{"compound": "ordered Mg0.5Hg0.5SnS2", "space_group": "P2/m", "system": "constrained to the MgSn2HgSe4 lattice", "method": "r2SCAN meta-GGA", "calculated energy band gap [eV]": 0.00}
{"compound": "beta-Mg2V2O7", "system": "ε_biax = -1% in the (010) plane", "method": "DFT (PBEsol)", "static dielectric constant ε0": 12.3, "measured": "unstrained Mg2V2O7 (P-1): static permittivity 10.5 (polycrystal, microwave dielectric measurement)"}
{"compound": "YIn2Sc3O6", "space_group": "C2/m", "method": "MACE-MPA-0 (machine-learned potential)", "formation energy [eV atom⁻¹]": -2.15}
{"compound": "Mg2Sc2Au4B", "space_group": "I4/mmm", "method": "r2SCAN+SOC", "electronic DOS in a window of about ±0.2 eV centered on the Fermi energy [states/eV per atom]": 0.507}
{"compound": "Zr2CuAs4", "space_group": "P-4m2", "method": "HISS", "calculated energy band gap [eV]": 0.00}
{"compound": "Ru2AgGa4", "space_group": "I4/mmm", "method": "AM05", "mean atomic volume [Å^3/atom]": 15.4}
{"compound": "MgLuYAl", "space_group": "F-43m", "method": "DFT (PBEsol)", "c44 [GPa]": 65.57, "ν (Hill average)": 0.239, "polycrystalline longitudinal sound velocity [km s⁻¹]": 4.447, "polycrystalline transverse sound velocity [km s⁻¹]": 2.605, "Debye temperature derived from elastic moduli [K]": 301.2}
{"compound": "Cs2SrCdCl6", "space_group": "Fm-3m", "system": "ε_biax = -0.8% in the (110) plane", "method": "DFT (PBEsol)", "mean atomic volume [Å^3/atom]": 31.2}